Calculated properties

Q: What does DFT-PBEsol give for a zinc-for-indium substitution (ZnIn) in CuPt-ordered In0.5Ga0.5As (#160) (1 out of 7)?
A: The unit-cell parameter a is 4.116 Å, the lattice parameter c is 20.33 Å, the average of the 4 shortest interatomic distances from the doping site is 2.422 Å and the ΔV/V (per-atom volumes) is -2.478 %.

Q: What does DFT-PBE give for a sheet of CrTaSe4 (Pmn21) (1 layer)?
A: The calculated band gap Eg is 0.00 eV.

Q: What does DFT-PBE give for a (0001) film of silicon(IV) oxide (SiO2) (approximately 7 Å thick, with Se on the outermost O sites)?
A: The avg. NN distance rNN is 1.711 Å, the vertical distance between the top and bottom atoms is 8.524 Å and the distance from a substituted site to the nearest host atom in the film is 2.083 Å.

Task: estimate the DFT-PBEsol result for HfZrO4 (Pban).
Answer: unit-cell parameter a 5.050 Å, lattice parameter b 5.153 Å and lattice parameter c 5.047 Å

Q: What does DFT-PBEsol give for ScInAl2O6 (#146) (remark: doubtful)?
A: The orientationally averaged effective hole mass (harmonic average) is 4.891 m_0.

Task: estimate the DFT-PBEsol result for a neutral missing selenium atom (VSe) in zincblende beryllium selenide (54-atom simulation cell, Be-rich chemical potentials).
Answer: defect formation enthalpy ΔHf 3.19 eV

Task: estimate the DFT-PBEsol result for a neutral missing copper atom (VCu) in L12 Cu3Pt (cell size N_atoms = 32).
Answer: mean outward displacement of first-shell atoms from the defect site -0.025 Å and largest displacement magnitude among host-lattice atoms 0.035 Å

Task: estimate the DFT (LDA) result for InGa2N3 (#36) (remark: doubtful: it includes the strain energy of another functional's geometry).
Answer: ΔHf -0.75 eV/atom

Q: What does PET-MAD-S 1.6 (machine-learned potential) give for ordered Ag2Se0.5Te0.5 (#7) (remark: doubtful)?
A: The wavenumber of the lowest-lying optical phonon at the Brillouin zone centre (negative if imaginary) is 27.89 1/cm.

Q: What does DFT-PBEsol give for TaNb2N3 (#187)?
A: The ΔHf is -1.33 eV/atom.

Q: What does DFT-PBEsol give for a zinc-for-platinum substitution (ZnPt) in orthorhombic platinum monosilicide (#62) (Zn doping level: 6.25%)?
A: The density of states within about 0.4 eV of the Fermi energy is 0.255 states/eV per atom.

Task: estimate the PET-OMat-S (machine-learned potential) result for CdHgSTe (#160).
Answer: Voigt–Reuss–Hill shear modulus 9.48 GPa, modulus of elasticity (Hill average) 26.24 GPa, c11 56.80 GPa, c12 27.68 GPa, c13 25.41 GPa and c33 69.65 GPa

Q: What does r2SCAN+rVV10 give for the (1 1 0) surface of vanadium(III) nitride (VN) (#216) (10.8 Å thick)?
A: The work function Φ is 4.51 eV.
In experiments on VN (Fm-3m), the work function is 2.75 eV (thermionic emission).

Task: estimate the DFT-PBE result for a nitrogen-for-carbon substitution (N_C) (next to 6 Nb) in Nb3VC2 (#156) (N doping level: 12.5%).
Answer: unit-cell parameter a 3.090 Å, lattice parameter c 9.696 Å, average of the 6 shortest interatomic distances from the doping site 2.177 Å and ΔV/V (per-atom volumes) -0.343 %

Q: What does PET-MAD-S 1.6 (machine-learned potential) give for CaF2 (Pnma)?
A: The V/N is 12.3 Å3/atom.
As measured, CaF2 (Fm-3m) has a volume of 13.59 Å³/atom (diffraction).

Q: What does DFT-PBE give for a substitutional gold atom (AuCd) in hcp elemental cadmium (#194) (1 out of 36)?
A: The density of states within about 0.4 eV of the Fermi energy is 0.250 states/eV per atom.